First-principles data

Formula & Space group & System & Functional & Result & expt. \\
\hline
Ge3Si3N8 & P-6 & - & vdW-DF2 & theoretical minimum direct band gap 3.341 eV & - \\
rhombohedral ZnWO₃ & R3̄c & - & PBE & formation energy -1.5 eV atom⁻¹ & - \\
cubic BP & - & -4.5% biaxial strain in the (111) plane, other dimensions held & PBE & theoretical bandgap energy 0.7 eV & unstrained BP (F-43m): band gap 2.0 eV (300 K) \\
monoclinic Ti₃Mo₅ & C2/m & - & PBEsol & cell volume per atom 15 Å³ per atom & - \\
rhombohedral Ti₅C₂N₃ & R3̄m & +2% biaxial strain in the (0001) plane, other dimensions held & GFN1-xTB (tight binding) & energy relative to the unstrained structure 14.01 meV per atom; average in-plane normal stress (+ tensile, − compressive) 10.44 GPa & - \\
orthorhombic Ti₂HfCN₂ & Imm2 & - & PBEsol & formation energy -1.6 eV atom⁻¹ & - \\
trigonal SrCa₂F₆ & P3̄m1 & - & r2SCAN & bulk modulus B 83 GPa & - \\
SnO & - & two-dimensional (2D) nanosheet, +1% biaxial strain in its plane & PBEsol & CBM depth below vacuum 2.5 eV & - \\